{"compound": "In3RbSe2", "space_group": "#191", "method": "PBE", "volume per atom [Å³ per atom]": 31}
{"compound": "InTlSSe", "space_group": "#160", "method": "r2SCAN", "volume per atom [Å³ per atom]": 26}
{"compound": "BST50 (BaSrTi2O6)", "space_group": "#99", "system": "(001) biaxial strain, ε = +0.8%", "method": "rigid-ion Morse (force field)", "remark": "doubtful", "volume per atom [Å³ per atom]": 13}
{"compound": "InScAl6N8", "space_group": "#166", "method": "SevenNet-0+D3(BJ) (machine-learned potential)", "volume per atom [Å³ per atom]": 9}
{"compound": "TiHf3O8", "space_group": "#115", "method": "PBEsol", "volume per atom [Å³ per atom]": 11}
{"compound": "MoTaS4", "space_group": "#187", "method": "PBE+D3(BJ)", "volume per atom [Å³ per atom]": 18}
{"compound": "Pb2Mn2Cs2O7", "space_group": "#164", "method": "PBE+U", "volume per atom [Å³ per atom]": 22}
{"compound": "Pb2TeS", "space_group": "#166", "system": "(0001) biaxial strain, ε = +3%", "method": "PBEsol", "volume per atom [Å³ per atom]": 30}
{"compound": "Sn3TiHfS5Se5", "space_group": "#156", "system": "(0001) biaxial strain, ε = -2.25%", "method": "PBE+D3(BJ)", "volume per atom [Å³ per atom]": 22}
{"compound": "metacinnabar (mercury sulfide)", "expt.": "volume = 25.05 Å³/atom (diffraction)", "method": "LDA", "volume per atom [Å³ per atom]": 25}
{"compound": "cubic ruthenium tetroxide", "system": "(111) biaxial strain, ε = +2.4%", "method": "r2SCAN+D3(BJ)", "volume per atom [Å³ per atom]": 15}
{"compound": "Sn2Ni3Pd3", "space_group": "#25", "method": "SevenNet-l3i5 (machine-learned potential)", "volume per atom [Å³ per atom]": 15}
{"compound": "TaNbIr2", "space_group": "P4/mmm", "system": "+0.8% biaxial strain in the (001) plane", "method": "MACE-MPA-0 (machine-learned potential)", "volume per atom [Å³ per atom]": 16}
{"compound": "AlGa4InN6", "space_group": "#8", "system": "uniaxial [100] strain of +1%", "method": "MACE-MPA-0 (machine-learned potential)", "volume per atom [Å³ per atom]": 12}
{"compound": "HfMoO5", "space_group": "C2/m", "method": "PBE", "volume per atom [Å³ per atom]": 15}
{"compound": "TaSiC2", "space_group": "#156", "system": "(0001) biaxial strain, ε = +0.5%", "method": "PET-OMAD-S (machine-learned potential)", "volume per atom [Å³ per atom]": 12}
{"compound": "GaInO3", "space_group": "#8", "system": "uniaxial [010] strain of +3%", "expt.": "unstrained GaInO3 (P63/mmc): volume = 11.42 Å³/atom (diffraction)", "method": "PBEsol", "volume per atom [Å³ per atom]": 12}
{"compound": "NiAgCo", "space_group": "#156", "system": "uniaxial [0001] strain of -2.25%", "method": "MACE-MPA-0 (machine-learned potential)", "volume per atom [Å³ per atom]": 13}
{"compound": "Mg2CaSb2", "space_group": "#164", "system": "(10-10) biaxial strain, ε = -1.2%", "expt.": "unstrained Mg2CaSb2 (P-3m1): volume = 28.51 Å³/atom (diffraction)", "method": "LDA", "volume per atom [Å³ per atom]": 27}
{"compound": "Sn2GeSiO8", "space_group": "#47", "method": "MACE-MPA-0 (machine-learned potential)", "volume per atom [Å³ per atom]": 11}
{"compound": "C3Si", "space_group": "#115", "system": "(001) biaxial strain, ε = -2%", "method": "Tersoff (force field)", "volume per atom [Å³ per atom]": 9}
{"compound": "Cr3Fe3Bi2", "space_group": "P-6m2", "method": "PBE", "volume per atom [Å³ per atom]": 16}
{"compound": "Ga3In5N8", "space_group": "#81", "system": "(001) biaxial strain, ε = +0.5%", "method": "GFN1-xTB (tight binding)", "volume per atom [Å³ per atom]": 15}
{"compound": "Co3NiSiPb", "space_group": "#156", "method": "PBEsol", "volume per atom [Å³ per atom]": 13}